DFT results

When Cr2MnGe in Pmmn is calculated with r2SCAN meta-GGA, the crystal density is 6.69 g/cm3, the E_compound − E_competing phases is 30 meV/atom, the cohesive energy (E_coh) is 3.57 eV per atom and the total DOS at the Fermi energy is 0.40 per eV per atom.
We ran r2SCAN meta-GGA on CaAlO2 in P2_1/c, no. 14 and found that its average volume per atom is 13.3 Å^3/atom.
We ran DFT (PBEsol) on CaY5Ni2N6 in P4mm, no. 99 (remark: the magnetic order is undecided) and found that its magnetic moment is 0.04 μ_B/atom.
We ran r2SCAN+U on Ni3ZrO5 in P-1, no. 2 and found that its formation energy from the elements is -2.05 eV per atom.
We ran AFQMC on cohesion (with the RPA's size correction) on ordered Zr0.5Ti0.5O2 in P2/c, no. 13 and found that its auxiliary-field QMC cohesive energy E_coh is 7.08 eV per atom and its proportion of the cohesion energy arising from correlation effects is 36 %.
We ran r2SCAN meta-GGA on HfTi5Cr6Ge6 in P-62m, no. 189 and found that its crystal density is 7.04 g/cm3, its E_compound − E_competing phases is 22 meV/atom, its cohesive energy (E_coh) is 4.55 eV per atom and its total DOS at the Fermi energy is 0.44 per eV per atom.
As measured, CoSe2 (Pa-3) has a formation enthalpy of -105.5 kJ/mol (298.15 K, selected mean of calorimetric and electrochemical cell values). We ran vdW-DF-cx on pyrite-type cobalt diselenide and found that its formation energy from the elements is -0.35 eV per atom.
We ran HSE06 hybrid DFT on GeTcO4 in I4_1md, no. 109 and found that its calculated electronic band gap is 1.92 eV.
When V2Se9 in C2/c is calculated with r2SCAN+rVV10, the formation energy from the elements is -0.47 eV per atom.
When the (21-30) surface plane of Cr2Zn in P-3m1, no. 164 is calculated with r2SCAN meta-GGA, the surface energy is 1.74 J/m².
We ran HSEsol on Ag2CdSnTe2Se2 in Fmm2, no. 42 and found that its calculated minimum direct band gap is 0.38 eV, its crystal density is 5.99 g/cm3 and its E_compound − E_competing phases is 16 meV/atom.
We ran r2SCAN meta-GGA on Cu2ScO4 in I4_1/a, no. 88 and found that its formation energy from the elements is -1.82 eV per atom.
When the (01-15) surface plane of V2Fe4BeSi in R-3m, no. 166 (without spin polarization) is calculated with r2SCAN meta-GGA, the surface energy is 3.72 J/m².
In the lab, Ni2SiO4 (Pnma) shows an ordered moment of 2.08 μB (for Ni, the larger of two sites' moments, at 2 K, by neutron diffraction, on a powder). We ran r2SCAN+U on nickel orthosilicate in Pmma, no. 51 and found that its site magnetic moment (max.) is 1.68 μ_B, its magnetisation μ_0M is 0.00 T and its energy gain of the FM state over the most stable alternative spin configuration is -31 meV per magnetic atom.
We ran r2SCAN+rVV10 on RuWO4N in Cmmm, no. 65 and found that its formation energy from the elements is -1.31 eV per atom.
When LaCo4Ru in Cmmm is calculated with r2SCAN meta-GGA, the crystal density is 8.60 g/cm3, the E_compound − E_competing phases is 93 meV/atom, the cohesive energy (E_coh) is 4.84 eV per atom and the total DOS at the Fermi energy is 0.74 per eV per atom.